{"compound": "Na₂Zn₂S₃", "space_group": "P2₁/c, monoclinic", "method": "PBE", "remark": "doubtful: it includes the strain energy of another functional's geometry", "formation energy from the elements [eV/atom]": -0.91}
{"compound": "PbSn", "space_group": "Pmma", "system": "(110) surface, 11.8 Å film", "method": "PBEsol", "average nearest-neighbor distance [Å]": 3.073, "height difference between the highest and lowest nuclei in the film [Å]": 8.665, "smallest interatomic separation [Å]": 3.013}
{"compound": "Mg₄Se₃Te", "space_group": "Cm, monoclinic", "system": "(010) slab, 10.7 Å film", "method": "PBEsol", "average nearest-neighbor distance [Å]": 2.556, "height difference between the highest and lowest nuclei in the film [Å]": 9.370, "smallest interatomic separation [Å]": 2.489}
{"compound": "RbLiS", "space_group": "P4/nmm, tetragonal", "system": "antimony incorporated on the sulfur sublattice, 1 in 8", "method": "PBEsol", "total magnetic moment per cell [μ_B]": 1, "max. atomic spin moment m_s [μ_B]": 0.265}
{"compound": "WMoSe3Te", "system": "sheet", "method": "r2SCAN+rVV10", "remark": "doubtful", "valence band maximum below the vacuum level [eV]": 5.50}
{"compound": "TlIn₂P₃", "space_group": "P3m1, trigonal", "system": "(112̄0) slab, 8.4 Å film", "method": "PBE", "calculated VBM–CBM gap [eV]": 1.08}
{"compound": "fcc In", "lab value": "In (I4/mmm): volume 25.49 Å³/atom (diffraction)", "method": "PBE", "average volume per atom [Å³/atom]": 27.5}
{"compound": "NaS₂", "space_group": "I4̄2d, tetragonal", "system": "(110) slab, 6.9 Å film", "method": "MACE-MPA-0 (machine-learned potential)", "surface energy [J m⁻²]": 0.23}